Simulation summary

formula & symmetry & system & experiment & method & remark & calculated band gap [eV] \\
\hline
Ba6BiB3S12 & P21/c & on the r2SCAN+rVV10 structure & - & r2SCANh & - & 3.48 \\
orthorhombic Ba$_3$ThSe$_7$ & Imm2, No. 44 & - & - & r²SCAN & - & 1.25 \\
Sm4GaSbS9 & Aea2 & - & band gap = 2.23 eV (orthorhombic) & BLYP & 4f levels left out & 2.12 \\
monoclinic KSi$_2$P$_3$ & C2/c, No. 15 & - & - & HSEsol & - & 1.61 \\
Si & - & on the r2SCAN structure & band gap = 1.1 eV (crystalline) & DD-RSH-CAM & - & 1.08 \\
tetragonal Ba$_2$Cu$_3$O$_4$Cl$_2$ & I4/mmm, No. 139 & - & - & rVV10 & - & 0.00 \\
cubic Mg$_2$Ge & - & - & band gap = 0.57 eV (CaF2 type, indirect, optical) & r²SCAN & - & 0.44 \\
zircon-type ScPO$_4$ & I4$_1$/amd, No. 141 & - & optical gap = 7.0 eV (single crystal, excitonic) & r2SCANh & - & 6.28 \\
orthorhombic Cs$_2$ZnSn$_3$Se$_8$ & P2$_1$2$_1$2$_1$, No. 19 & - & band gap = 2.12 eV (orthorhombic) & GGA-PBEsol & - & 1.00 \\
rhombohedral AsI$_3$ & R$\bar{3}$, No. 148 & on the r2SCAN+rVV10 structure & band gap = 2.08 eV (293 K, indirect, optical absorption) & mBJ & - & 2.46 \\
TiS3 & P21/m & - & optical gap = 1.0 eV (rounded literature value) & r2SCAN0 & - & 1.92 \\
wurtzite MgTe & P6$_3$mc, No. 186 & - & band gap = 3.49 eV (β, wurtzite, direct) & PBE0 & - & 3.95 \\
NiO & Fm-3m & - & band gap = 4.2 eV (probably optical gap) & r²SCAN & - & 2.43 \\
monoclinic Na$_2$In$_2$GeS$_6$ & Cc, No. 9 & on the r2SCAN+rVV10 structure & band gap = 3.17 eV (powder, 298 K, UV-vis diffuse reflectance) & PBE0 & - & 4.08 \\
CaI2 & P-3m1 & - & band gap = 6.0 eV & r2SCANh & - & 4.81 \\
monoclinic Pb$_4$(BO$_3$)$_2$(SO$_4$) & P2$_1$/c, No. 14 & - & band gap = 4.03 eV (monoclinic) & r²SCAN & - & 3.47 \\